Crystal & Symmetry & Case & Theory & Remark & Result & experiment \\
\hline
GaPtMo & #65 & - & DFT (PBEsol) & without LO-TO splitting & highest Γ-point phonon frequency 273 cm-1 & - \\
Mn$_{2}$SnSeS$_{2}$ & #12 & - & DFT (PBEsol) & not the ground state & mean density of states in a window of roughly ±0.4 eV centred on E$_{F}$ 0.573 states/eV per atom; spin polarization near the Fermi level -43.79 %; max. atomic spin moment m$_{s}$ 2.816 μ_B & - \\
MoAs$_{2}$ & #12 & - & hybrid DFT (HSE06) & - & calculated bandgap 0.00 eV & band gap = 0 eV (a metal, no gap) \\
Au$_{2}$Lu & #191 & +3.6% strain along [0001], no Poisson relaxation & vdW-DF-cx & - & mean density of states in a window of roughly ±0.2 eV centred on E$_{F}$ 0.594 states/eV per atom; average v$_{F}$ 6.111 10⁵ m/s; tension-positive uniaxial stress 5.031 GPa & - \\
Zn$_{4}$CuAg & #12 & under biaxial strain of -1.5% in the (100) plane & hybrid DFT (HSE06) & doubtful: it relaxed to a cell whose proportions differ from the given one's by over 8% & calculated bandgap 0.00 eV & - \\
InCu$_{3}$BaS$_{4}$ & #40 & - & DFT (PBEsol) & - & formation energy per atom -0.78 eV atom⁻¹ & - \\
Sc4IrCo & P4/mmm & - & TPSS & - & volume 19.3 Å³/atom & - \\
Ti$_{2}$WNb$_{3}$C$_{6}$ & #12 & - & SevenNet-0 (machine-learned potential) & - & G$_{VRH}$ 105.6 GPa; isotropic Young's modulus in the Voigt–Reuss–Hill (VRH) scheme 281.7 GPa; Poisson's ratio from the Hill-averaged bulk and shear moduli 0.334; speed of sound (longitudinal, polycrystalline) 7.265 km/s; transverse acoustic velocity v$_{T}$ in polycrystalline form 3.625 km/s; Debye temperature (elastic) 546.8 K & - \\
ClInO3Se & P21/m & - & hybrid DFT (HSE06) & - & calculated bandgap 4.12 eV & - \\
Sr$_{2}$LiAuO$_{4}$ & P4/mmm & - & hybrid DFT (HSE06) & - & calculated density 6.595 g/cm³; ⟨d$_{NN}$⟩ 2.168 Å; cell length a 5.709 Å; unit-cell parameter c 3.424 Å & - \\
CaPt6B2 & P6/mmm & at 3 GPa & DFT (r2SCAN) & - & calculated bandgap 0.00 eV & - \\
SnCoMn & #63 & - & DFT (r2SCAN) & - & total magnetic moment per atom 1.52 μB/atom & SnCoMn (Ni2In type, P63/mmc): saturation moment per atom = 0.7 μB \\
zircon-type VScO$_{4}$ & #141 & under biaxial strain of -3% in the (110) plane & hybrid DFT (HSE06) & - & calculated minimum direct band gap 4.347 eV; E$_{strain}$ 16.27 meV atom⁻¹; average in-plane stress (σ$_{xx}$ + σ$_{yy}$)/2 (tensile > 0) -7.398 GPa & unstrained VScO4 (I41/amd): optical gap = 3.49 eV (77 K, lowest band of the luminescence excitation spectrum) \\
Al4As3Sb & I212121 & - & DD-PBE0 & - & calculated bandgap 1.76 eV & - \\
Al$_{4}$Cu$_{2}$NiRh & #71 & - & SevenNet-l3i5 (machine-learned potential) & - & B$_{0}$ 139 GPa & - \\
Au & #225 & under biaxial strain of +0.75% in the (111) plane & PET-OMAD-S (machine-learned potential) & - & E$_{strain}$ 0.630 meV atom⁻¹; average in-plane stress (σ$_{xx}$ + σ$_{yy}$)/2 (tensile > 0) 0.771 GPa & - \\
Zr3SeTe5 & P3m1 & - & r2SCAN+D3(BJ) & - & volume 30.0 Å³/atom & - \\
Al$_{7}$PAs$_{2}$Sb$_{4}$ & #160 & pressure: 6 GPa & DFT (PBEsol) & - & calculated minimum direct band gap 0.475 eV & - \\
Mg$_{4}$CdO$_{5}$ & #139 & - & SevenNet-0 (machine-learned potential) & - & G$_{VRH}$ 72.24 GPa; isotropic Young's modulus in the Voigt–Reuss–Hill (VRH) scheme 187.3 GPa; C$_{11}$ 269.9 GPa; C$_{12}$ 95.55 GPa; C$_{13}$ 106.0 GPa; C$_{33}$ 229.1 GPa & - \\
C2H9N5S7 & P-1 & - & r2SCAN+D3(BJ) & doubtful & cell length a 4.155 Å & - \\
Sc2Co2Al & Immm & - & DFT (PBEsol) & - & mean density of states in a window of roughly ±0.2 eV centred on E$_{F}$ 0.808 states/eV per atom; G$_{VRH}$ 41.73 GPa; isotropic Young's modulus in the Voigt–Reuss–Hill (VRH) scheme 112.7 GPa; Poisson's ratio from the Hill-averaged bulk and shear moduli 0.350; speed of sound (longitudinal, polycrystalline) 5.965 km/s; transverse acoustic velocity v$_{T}$ in polycrystalline form 2.867 km/s & - \\
GaIn$_{4}$PSb$_{4}$ & #160 & - & hybrid DFT (HSE06) & - & mean density of states in a window of roughly ±0.2 eV centred on E$_{F}$ 0.045 states/eV per atom & - \\
TaHf$_{2}$Ge$_{2}$ & #127 & - & PET-OMat-S (machine-learned potential) & - & B$_{0}$ 154 GPa & - \\
β1-UK$_{2}$F$_{6}$ & - & - & mBEEF & - & calculated bandgap 0.80 eV & - \\